Simulation summary

- PtHg4 (Im-3m): phonons alone in r²SCAN, at 300 K mean free path of electrons at 300 K in r2SCAN 18.1 nm
- ScTiB2C (R3m): r2SCAN net moment 0.00 μB/atom
- TlC2O2 (Fmmm): r²SCAN+rVV10 density 5.25 g/cm³, energy above competing phases 315 meV/atom, cohesive energy 5.33 eV/atom
- LiSnTeI (Pmm2): r²SCAN+rVV10 density 5.22 g/cm³, cohesive energy 3.05 eV/atom
- Li2MgZn (Fm-3m): PBEsol with the coupling to phonons Sommerfeld coefficient γ 5.01 mJ/(mol K²)
- SrTa2V2O11 (Cm): r²SCAN, static, by perturbation theory static d for like polarisations in the best direction 4.29 pm/V, powder's static d 2.19 pm/V
- KSn3As3 (Pnma): r²SCAN+rVV10 energy of formation -0.32 eV/atom
- half-Heusler HfNiSn (F-43m): r2SCAN volume 18.7 Å³/atom; vs expt.: volume = 18.77 Å³/atom (diffraction)
- β-TeI: optB86b-vdW density 5.53 g/cm³, energy above competing phases -1 meV/atom; vs expt.: density = 5.56 g/cm³ (β, single crystal, X-ray density, X-ray diffraction)
- calcite-type AlBO3 (R-3c): HSE06 calculated least direct gap 8.07 eV
- PdPt (P63/mmc): r2SCAN net moment 0.39 μB/atom
- MgPH (Ama2): r2SCAN hole mass in the heaviest direction 1.43 mₑ, holes' distance to the next band at their edge 0.72 eV, electrons' least distance to the next band, among the states near their edge 0.05 eV, holes' least distance to the next band, among the states near their edge 0.62 eV
- Li3BaCd2P3 (R3m): r²SCAN+rVV10 volume 20.4 Å³/atom
- Na3PO4 (Pnma): r2SCAN volume 12.1 Å³/atom
- PtGeSe (Pca21): r2SCAN static permittivity 24.4
- MgAs2O4 (P21/c): r2SCAN volume 14.8 Å³/atom
- CsClF (I4/mmm): r2SCAN density 3.61 g/cm³, energy above competing phases -20 meV/atom, cohesive energy 2.96 eV/atom
- SrLaCu2Sb2 (P-3m1): PBEsol with the coupling to phonons Sommerfeld coefficient γ 7.70 mJ/(mol K²)
- B6Bi (Pm-3m): r2SCAN density 6.09 g/cm³, energy above competing phases 370 meV/atom, cohesive energy 5.24 eV/atom, states at Fermi level 0.28 per eV per atom
- K2TeOF4 (Cmcm): r2SCAN highest vibration at Γ, without the longitudinal shift 857 cm⁻¹
- Li3Pt3BeB (P-6): r2SCAN volume 12.0 Å³/atom
- ZrTi2S6 (C2/m): r2SCAN energy of formation -1.58 eV/atom
- Sr3P2 (P-3m1): r2SCAN density 3.42 g/cm³, cohesive energy 3.68 eV/atom; vs expt.: Sr3P2 (phase not stated): density = 2.68 g/cm³
- Y2Os3Be (R-3m): r2SCAN energy of formation -0.27 eV/atom
- Lu3ScPd4 (Im-3m): PBEsol density 10.91 g/cm³, states at Fermi level 0.56 per eV per atom
- BiGeAsO6 (P312): r2SCAN net moment 0.00 μB/atom
- Hf3Nb2Ga3H (P63/mcm): a learned potential, quasi-harmonic to first order, on a structure that the potential relaxed and DFT didn't thermal expansion along c at 300 K by a learned potential 11.1 10⁻⁶/K
- kalicinite (KHCO3): HSE06 calculated band gap 7.20 eV
- YBiSe (P4/nmm), wavelength: 633, thickness: 10: r²SCAN+rVV10 least plasma energy over polarisations 0.55 eV, reflectance at 633 nm 33 %, plasmonic quality −ε1/ε2 at 633 nm 0.00, lightness L* 68, redness a* -7, yellowness b* 2
- ThAl (Cmcm): r2SCAN energy of formation -0.36 eV/atom
- Li2CoRhS4 (P-3m1), temperature: 300, bands: hse06, carriers: holes, doping: 19: phonons at Γ and the response to a field (r²SCAN) static permittivity, as AMSET was given it 16.6, polar phonon's effective energy 43 meV
- Zr4O2N3F3 (P1): the Bethe-Salpeter equation (on r²SCAN's bands) binding energy of the lowest singlet exciton by the Bethe-Salpeter equation 0.573 eV, height of the first bright exciton above the lowest singlet 0.000 meV, total oscillator strength of the first bright exciton 0.91 per nm³, best-polarised oscillator strength of the first bright exciton 2.7 per nm³, height of the lowest singlet exciton above the lowest triplet 62.2 meV